DFT results

| formula | symmetry | case | expt. | functional | computed band gap [eV] |
|---|---|---|---|---|---|
| Sc5SiSe4S | C2/m | -1% biaxial strain in the (001) plane | - | DFT (r2SCAN) | 0.00 |
| trigonal zinc oxide (ZnO) | P3m1, trigonal | uniaxially strained by +1.2% along [11-20] | unstrained ZnO (phase not stated): band gap 3.2 eV (near room temperature) | DFT (r2SCAN) | 1.13 |
| CaIrO3-type alumina | - | pressurized to 1.5 GPa | Al2O3 (R-3c) at ambient pressure: band gap 8.8 eV | DFT (r2SCAN) | 5.68 |
| tetragonal CClAs | I4mm, tetragonal | pressurized to 1.5 GPa | - | DFT (LDA) | 2.28 |
| AlGaN2 | P3m1 | -1.2% uniaxial strain along [0001] | - | GW (G0W0 from PBE) | 4.40 |
| monoclinic potassium tetrachloroaurate (KAuCl4) | C2/c, monoclinic | - | - | TPSSh | 2.82 |
| Ba2Sb2O7 | C2/m | - | - | DFT (r2SCAN) | 2.99 |
| PbCu2O2 | I41/amd | - | PbCu2O2 (C2/c): band gap 1.7 eV (powder, optical measurement) | hybrid DFT (HSE06) | 1.71 |
| C15 ZrCo2 | - | - | - | HSE12 | 0.00 |
| Co2FeAl | Fm-3m | +0.8% biaxial strain in the (110) plane | - | hybrid DFT (HSE06) | 0.00 |
| V9Re4 | R-3m | - | - | hybrid DFT (HSE06) | 0.00 |
| triclinic niobium pentaiodide (NbI5) | P-1, triclinic | pressurized to 8 GPa | NbI5 (phase not stated) at ambient pressure: band gap 1.0 eV | HSE06+D3(BJ) | 0.64 |